{"compound": "Sn2HfTe6", "space_group": "C2/m", "method": "r²SCAN+rVV10", "atomic volume [A^3/atom]": 32.4}
{"compound": "SiGe", "space_group": "P-6m2", "system": "-0.5% biaxial strain in the (0001) plane", "method": "GFN1-xTB (tight binding)", "atomic volume [A^3/atom]": 23.0}
{"compound": "Ga3AlPAs3", "space_group": "P3m1", "system": "biaxially strained by -2% in the (0001) plane", "method": "GFN1-xTB (tight binding)", "atomic volume [A^3/atom]": 22.3}
{"compound": "Zr2S", "space_group": "P-3m1", "method": "LDA", "atomic volume [A^3/atom]": 19.2}
{"compound": "InGa5BN7", "space_group": "R3m", "method": "PET-OMAD-S (machine-learned potential)", "atomic volume [A^3/atom]": 11.2}
{"compound": "SnSiGe2", "space_group": "P3m1", "system": "at p = 4.5 GPa", "method": "r²SCAN", "atomic volume [A^3/atom]": 23.5}
{"compound": "SiBr3", "space_group": "R-3", "method": "PBEsol+D3", "atomic volume [A^3/atom]": 31.4, "observed": "SiBr3 (C2/m): volume = 33.76 Å³/atom (173 K, diffraction)"}
{"compound": "SrAl", "space_group": "R-3m", "method": "optB88-vdW", "atomic volume [A^3/atom]": 36.1}